Calculated properties

According to SCAN, the (110) surface of AlSb (F-43m) (8.8 Å film) has an ionization energy of 5.09 eV. Experiment gives it an ionisation energy of 5.22 eV ((110) face).
According to PET-MAD-S 1.6 (machine-learned potential), the (101) surface of TlInSe2 (I4/mcm) (7.6 Å film) has a surface energy of 0.46 J/m2.
At the MACE-MPA-0 (machine-learned potential) level, In$_3$Ag$_2$ (#164) shows a shear modulus (Hill average) of 5.55 GPa, a Young's modulus (Hill average) of 15.99 GPa, an elastic constant C11 of 55.84 GPa, an elastic constant C12 of 45.74 GPa, an elastic constant C13 of 38.54 GPa and an elastic constant C33 of 54.57 GPa.
According to DFT (LDA), a nanosheet of LaTe$_3$ (#63) (1 layer) (remark: doubtful) has a density of states within about 0.2 eV of the Fermi level of 0.240 states/eV per atom.
According to DFT-PBEsol, a (001)-oriented surface of rutile SnO$_2$ (#136) (6.4 Å film) has an ionization energy of 6.94 eV. Experimentally, SnO2 (P42/mnm) has an ionisation energy of 8.6 eV.
According to HSE06@PBE, a nanosheet of BiSbSeTe$_2$ (#160) (3 layers) (remark: doubtful) has an electron affinity of 4.31 eV.
According to PBEsol+D3(BJ), Pb substituting for Al (site 2 of 4) in Al4Se3S (P3m1) (under +3% of biaxial strain in the (0001) plane, 1 in 16) (remark: doubtful: it includes the strain energy of another functional's geometry) has a substitution energy of 1.66 eV.
At the DFT-PBE level, zinc-blende Sn$_{0.5}$Ge$_{0.5}$ shows a density of states within about 0.4 eV of the Fermi level of 0.074 states/eV per atom.
According to DFT-PBEsol, Sn at the Bi position ($\mathrm{Sn_{Bi}}$) (next to 3 Ag, 1 Cu and 10 Li) in Bi$_2$CuAgLi$_4$ (#160) (12.5% Sn) has a density of states within about 0.4 eV of the Fermi level of 0.090 states/eV per atom.
At the DFT (LDA) level, a nanosheet of GeSSe (#156) (3 layers) shows a cleavage energy of 0.23 J/m2.
At the PW91 level, the (101) surface of Ta2Si (I4/mcm) (9.8 Å film) (remark: doubtful: it includes the strain energy of another functional's geometry) shows a surface energy of 2.51 J/m2.
According to DFT-PBEsol, a (10$\bar{1}$0)-oriented surface of CdPb$_2$S$_2$Se (#164) (7.1 Å film) has an ionization energy of 5.07 eV.